Simulation summary

formula  symmetry  system  theory  remark  result  observed
BaPbH6  R-3m  (11-20) surface, 10.9 Å film  WC  -  electron affinity (EA) 4.51 eV  -
hexagonal close-packed nickel  -  (10-10)-oriented surface, 4.3 Å film  PET-OMat-S (machine-learned potential)  -  γ_surf 2.05 J/m2  Ni (Fm-3m): mean surface energy 1.94 J/m² (at melting point, in vacuum, zero creep)
monoclinic MgO4Zn3  Pm  -  r²SCAN  -  formation energy per atom -1.98 eV/atom  -
rhombohedral BiFe2LaO6  R3  -  GGA-PBE  -  calculated width of the largest electronic gap close to EF 0.843 eV; calculated HOMO-LUMO energy gap ΔEHL 0.843 eV  BiFe2LaO6 (orthorhombic perovskite, Pnma): band gap 2.17 eV (ceramic, UV-Vis-NIR diffuse reflectance)
orthorhombic BrIS2Sb2  Pmn21  -  PET-OMat-S+D3(BJ) (machine-learned potential)  -  average volume per atom 27.5 Å³ per atom  -
trigonal Ga3InS4  P3m1  Cl substitutional on S (site 2 of 4), 1 in 16  PBE+D3(BJ)  -  substitutional energy 0.54 eV  -
tetragonal CaPd2Si2  I4/mmm  -  PBE+D2  -  calculated band-gap energy 0.00 eV  -
Zr2W2C3  R3m  neutral C interstitial, 28-atom cell, from the pure elements  DFT-LDA  doubtful: it includes the strain energy of another functional's geometry  formation energy E_f 0.02 eV  -
zinc blende gallium(III) arsenide  F-43m  (110)-oriented surface, 10.2 Å film  GGA-PBEsol  -  ionization potential (IP) 4.92 eV  ionisation energy 5.47 eV ((110) face)
tetragonal strontium nickel molybdate  I4/m  -  GGA-PBE  -  calculated width of the largest electronic gap close to EF 0.977 eV; calculated HOMO-LUMO energy gap ΔEHL 0.977 eV  Sr2NiMoO6 (I4/m): band gap 2.1 eV (nanostructure, optical absorption)
Sn2GeSi5  P-42m  In substituting for Ge, 1 in 4  r²SCAN  -  a 5.768 angstrom; unit-cell parameter c 5.794 angstrom; doped-site bond distance d_avg, averaged over the 4 nearest neighbours 2.583 angstrom; ΔV/V (per-atom volumes) 1.412 %  -
GaAl3As4  P-3m1  (11-20) surface, 7.5 Å film  PET-OMAD-S (machine-learned potential)  -  γ_surf 0.42 J/m2  -
trigonal C3GeSi8  P3m1  S substitutional on C (site 3 of 3), 1 in 9  GGA-PBEsol  -  DOS within ~0.4 eV of EF 0.197 states/eV per atom  -
hexagonal HfTi3  P63/mmc  -  r²SCAN  -  average volume per atom 18.6 Å³ per atom  -
cubic cesium hexafluorogermanate  Fm-3m  -  GGA-PBE  -  calculated band-gap energy 6.00 eV  -
body-centered cubic gold  -  (111)-oriented surface, 16.2 Å film  GGA-PBE  -  work function Φ 5.02 eV  Au (fcc, Fm-3m): work function 5.31 eV ((111) face)